{"compound": "ordered Zn7In0.5Ga1.5O10", "space_group": "Cmc21", "method": "DFT-HSE06", "theoretical energy gap [eV]": 2.19}
{"compound": "GeAs2Te4", "space_group": "R3m", "lab value": "GeAs2Te4 (trigonal, R-3m): density = 6.26 g/cm³ (X-ray density)", "method": "rev-vdW-DF2", "density [g cm⁻³]": 6.25, "E_compound − E_competing phases [meV per atom]": -3, "density of states at the Fermi level [per eV per atom]": 0.00}
{"compound": "Co2IrPd4", "space_group": "Amm2", "method": "DFT-r2SCAN", "largest atomic magnetic moment [Bohr magnetons]": 2.27, "magnetic polarization J [T]": 0.78, "magnitude of the spin polarization at the Fermi level [%]": 54, "E(lowest non-FM order) − E(FM) [meV per magnetic atom]": 7}
{"compound": "Ba2Ir9Al9", "space_group": "P4/nmm", "method": "DFT-r2SCAN", "modulus of elasticity in shear [GPa]": 53, "modulus of elasticity in tension [GPa]": 125}
{"compound": "BaNi2(AsO4)2", "space_group": "R-3", "method": "r2SCAN+U+rVV10", "formation energy [eV atom⁻¹]": -1.84}
{"compound": "α-SrSiO3", "space_group": "C2/c", "method": "DFT-HSE06", "theoretical energy gap [eV]": 6.47}
{"compound": "Pt4Zn", "space_group": "I4/m", "system": "(100) surface", "method": "DFT-r2SCAN", "work function Φ [eV]": 5.16}
{"compound": "Pd2Cu", "space_group": "P63/mmc", "method": "DFT-r2SCAN", "theoretical energy gap [eV]": 0.00}
{"compound": "KCuZrS3", "space_group": "P21/m", "lab value": "KCuZrS3 (Cmcm): band gap = 1.4 eV (powder, diffuse reflectance)", "method": "DFT-HSE06", "theoretical energy gap [eV]": 1.39}
{"compound": "RbThAgPo3", "space_group": "Cmcm", "method": "DFT-HSE06", "theoretical energy gap [eV]": 1.45}
{"compound": "BaSrScO3Cl", "space_group": "P-421m", "system": "Zr on Sc's site", "method": "r2SCAN, against HSE06's band edges", "donor transition level of the dopant below the conduction-band minimum [eV]": 0.62, "deepest defect energy level (above the VBM or below the CBM, whichever is closer) [eV]": 0.62}
{"compound": "MgSe", "space_group": "Cmcm", "lab value": "MgSe (phase not stated): formation enthalpy = -65.2 kcal/mol, or -1.41 eV/atom (298 K)", "method": "r2SCAN+rVV10", "formation energy [eV atom⁻¹]": -1.41}
{"compound": "CuAl3TeS4", "space_group": "P1", "method": "derived from HSE06, and from the study of doping limits (r2SCAN, against HSE06's band edges)", "width of the Fermi-level window between the doping limits [eV]": 0.96}
{"compound": "X1-erbium monosilicate", "method": "DFT-r2SCAN", "optical dielectric constant": 3.49, "lowest optical phonon frequency at Γ [cm^-1]": 71, "top of the phonon spectrum at Γ with the LO–TO correction applied [cm^-1]": 1074}
{"compound": "CsGaSe3", "space_group": "P21/c", "method": "r2SCAN+rVV10", "K0 [GPa]": 15}
{"compound": "Cu2CdGe5S12", "space_group": "I-4", "system": "(103) surface", "method": "DFT-r2SCAN", "remark": "may be polar", "surface energy [J/m^2]": 0.49}